DFT results

## intermetallic YPtZn (space group I4mm), [001]–[100] shear strain: +2.25%
DFT-LDA results
N(E) within ~0.2 eV of E_F: 0.454 states/eV per atom
mean Fermi velocity ⟨v_F⟩: 5.229 10⁵ m/s

## ordered Sc0.75Al0.25N (space group P4/mmm)
GGA-PBE results
lowest zone-center optical phonon frequency (negative if imaginary): -65.69 1/cm

## germanium (Ge)
GGA-PBE results
G_H: 44.21 GPa
isotropic Young's modulus in the Voigt–Reuss–Hill (VRH) scheme: 106.5 GPa
elastic stiffness coefficient c11: 104.5 GPa
elastic stiffness coefficient c12: 37.85 GPa
elastic stiffness coefficient c44: 53.40 GPa
polycrystalline Poisson's ratio ν (Hill average): 0.205
experiment: shear modulus 52 GPa (300 K, sqrt(C44(C11-C12)/2) from single-crystal constants), Young's modulus 138 GPa, C11 129 GPa (diamond), C12 48.3 GPa (single crystal, 298 K), C44 67 GPa (diamond, single crystal), Poisson's ratio 0.278 (diamond cubic, 125 to 375 K)

## α-Si3N4 (space group P31c), -1% uniaxial strain along [0001]
GGA-PBEsol results
remark: doubtful
harmonic average of the effective mass of holes over crystal directions: 1.320 m_0

## intermetallic CoRu (space group Cmcm)
r²SCAN results
N(E) within ~0.2 eV of E_F: 1.223 states/eV per atom

## α-caesium chloride, (111) in-plane biaxial strain of +1.5%, no out-of-plane cell relaxation
GW (G0W0 from PBE) results
calculated bandgap: 7.8 eV
experiment: unstrained CsCl (CsCl type, Pm-3m): band gap 8.3 eV (mostly low-temperature values)

## potassium metatantalate (KTaO3) (space group Pm-3m)
r²SCAN results
θ_D from elastic constants: 621.4 K
experiment: Debye temperature 311 K (single crystal)

## ZrO2 (space group P42/nmc)
r²SCAN results
mean atomic volume: 11 Å³/atom
experiment: volume 11.13 Å³/atom (diffraction)

## ordered Hg0.5Mg0.5S (space group P3m1)
SevenNet-l3i5+D3(BJ) (machine-learned potential) results
remark: without LO-TO splitting
highest Γ-point phonon frequency: 323 1/cm

## intermetallic Li2IrCd (space group F-43m), keeping the Li2IrGa lattice
PET-OMAD-S (machine-learned potential) results
lowest zone-center optical phonon frequency (negative if imaginary): 202.9 1/cm

## Cs2AgGaCl6 (cesium silver gallium chloride) (space group P4/mmm)
GGA-PBEsol results
cell length a: 5.054 Å
length of lattice vector c: 10.38 Å
D_calc: 4.110 g/cm3
mean nearest-neighbour distance: 2.657 Å

## W3CP2 (space group R32)
r²SCAN results
E_f: -0.2 eV/atom